crystal & symmetry & case & method & remark & result & experiment \\
\hline
In2 Nb1 O8 Ta1 & P2 & -2.4% biaxial strain in the (010) plane & DFT (PBEsol) & - & longest distance from Ta to its first shell of neighbours 2.115 Å; strain normal to the (010) plane 2.692 % & - \\
BeHgPbSe4 & I-4 & - & DFT (PBEsol) & - & elastic constant C44 24.60 GPa; Poisson's ratio (Hill average) 0.306; longitudinal speed of sound in a polycrystal 2.880 km/s; transverse speed of sound in a polycrystal 1.523 km/s; elastic Debye temperature 170.7 K & - \\
Li2Ta2Se3S & P3m1 & - & DD-r2SCANH & - & calculated band gap 1.1 eV & - \\
AZTS & Aem2 & - & WC & - & energy of formation -0.4 eV per atom & - \\
monoclinic benzene (C$_6$H$_6$) & P2$_1$/c & - & DFT-LDA & - & volume 8 Å³ per atom & volume = 9.30 Å³/atom (298 K, diffraction) \\
Ga5 In3 S3 Se5 & P3m1 & - & PBEsol+D3(BJ) & - & calculated band gap 0.7 eV & - \\
Sc4CoZnAlGa & R3m & - & DFT (r2SCAN) & - & energy of formation -0.5 eV per atom & - \\
inverse perovskite Ca$_3$SnO & - & - & DFT (r2SCAN) & - & shear modulus (Hill average) 51.48 GPa; Young's modulus (Hill average) 120.3 GPa; elastic constant C11 122.0 GPa; elastic constant C12 29.78 GPa; elastic constant C44 55.42 GPa & - \\
Heusler NbCo$_2$Al & Fm$\bar{3}$m & -1.5% uniaxial strain along [001], other dimensions held & DFT-LDA & - & density of states within about 0.2 eV of the Fermi level 0.769 states/eV per atom; mean Fermi velocity 2.266 10⁵ m/s; spin polarisation near the Fermi level 2.69 %; largest spin moment on one atom 0.790 μB & unstrained NbCo2Al (Fm-3m): ordered moment = 0.67 μB (for Co) \\
Co1 Cu1 Rh1 Ta1 & F$\bar{4}$3m & - & DFT (r2SCAN) & - & energy of formation -0.2 eV per atom & - \\
Ni3 Ta1 & Pm$\bar{3}$m & - & PET-OMat-S (machine-learned potential) & - & energy of formation -0.2 eV per atom & - \\
silicon(IV) sulfide & Pa$\bar{3}$ & - & DFT-LDA & - & energy of formation -0.4 eV per atom & SiS2 (Ibam): formation enthalpy = -250 kJ/mol (298 K, thermochemical tables) \\
Nb4TiC4 & I4/m & - & MACE-MPA-0 (machine-learned potential) & - & lowest optical phonon at the zone centre (negative if imaginary) 164.6 cm⁻¹ & - \\
Co1 Ge1 Mn1 Rh1 & F$\bar{4}$3m & -1% uniaxial strain along [111] & DFT (r2SCAN) & - & calculated band gap 0.0 eV & - \\
Cr1 Nb1 O6 Sr2 & C2/m & spins ferromagnetic & DFT (r2SCAN) & doubtful: it includes the strain energy of another functional's geometry & energy of formation -3.1 eV per atom & - \\
YCr2Si2 & I4/mmm & +2% biaxial strain in the (001) plane & AM05 & - & density of states within about 0.2 eV of the Fermi level 0.461 states/eV per atom; largest spin moment on one atom 1.785 μB; energy relative to the unstrained cell 8.213 meV/atom; mean in-plane stress, positive in tension 4.147 GPa & - \\
O7 Sr1 Ti2 Zr1 & C2 & on the lattice of CaZrTi2O7 & HSE06+BSE & - & binding energy of the lowest direct exciton 0.979 eV; energy of the lowest bright exciton 4.567 eV; refractive index at 589 nm with excitons 2.146 & - \\
dicobalt boride & I4/mcm & - & PET-OMat-S (machine-learned potential) & - & bulk modulus 259 GPa & - \\
Fr2 H4 Ni1 & I4/mmm & on the lattice of Fr2PtH4 & DFT (r2SCAN) & - & mean electron mass 0.53 electron masses & - \\
Mn4N & Pm-3m & +3% biaxial strain in the (110) plane & DFT (r2SCAN) & - & density of states within about 0.2 eV of the Fermi level 0.821 states/eV per atom; spin polarisation near the Fermi level -66.52 %; largest spin moment on one atom 3.999 μB & unstrained Mn4N (perovskite type, Pm-3m): ordered moment = 3.85 μB (for Mn, Mn(e) site, antiparallel to Mn(f)) \\
Mo4 Nb3 Ta3 W4 & Amm2 & Amm2 order with 50% unlike pairs & DFT (PBEsol) & - & calculated band gap 0.0 eV & - \\
Co7 Li4 O16 & P2$_1$ & - & hybrid DFT (HSE06) & - & volume 10 Å³ per atom & - \\
C1 S2 Ta1 V1 & P3m1 & - & HSE06+D3(BJ) & without LO-TO splitting & top optical phonon 625 cm⁻¹ & - \\
Ti2FeAuCo2Al2 & P-4m2 & - & DFT (PBEsol) & not the ground state & transverse speed of sound in a polycrystal 3.005 km/s; elastic Debye temperature 426.0 K & - \\
TiGeSi2O8 & P3 & - & optB88-vdW & - & mean electron mass 3.06 electron masses & - \\
Ga4 In1 P4 Sb1 & R3m & - & PET-OMAD-S (machine-learned potential) & - & lowest optical phonon at the zone centre (negative if imaginary) 29.51 cm⁻¹ & - \\
SiC2N4 & Pn-3m & +1.2% biaxial strain in the (111) plane & DFT (r2SCAN) & - & calculated band gap 4.8 eV & - \\
cubic perovskite potassium tantalum oxide & - & +1.5% shear strain between [110] and [001] & HSE06+BSE & - & refractive index at 589 nm with excitons 2.375 & unstrained KTaO3 (Pm-3m): refractive index = 2.2256 (single crystal, at 633 nm, refractive index at 1539 nm) \\
magnesium indium selenide & P$\bar{4}$2m & - & HSE03 & - & calculated band gap 1.9 eV & - \\
C8 Cr3 Hf2 Ta3 & P2/m & +4.5% uniaxial strain along [001] & DFT (r2SCAN) & - & calculated band gap 0.0 eV & - \\
Br1 I2 & C2 & -0.5% uniaxial strain along [100] & evGW0@r2SCAN & doubtful: the step to a band edge, which was taken from another method's bands, may not hold here & calculated smallest direct gap 3.064 eV & - \\
CrNi2S4 & P-1 & on the lattice of CrV2S4 & DFT (r2SCAN) & - & net moment 0.3 μB per atom & - \\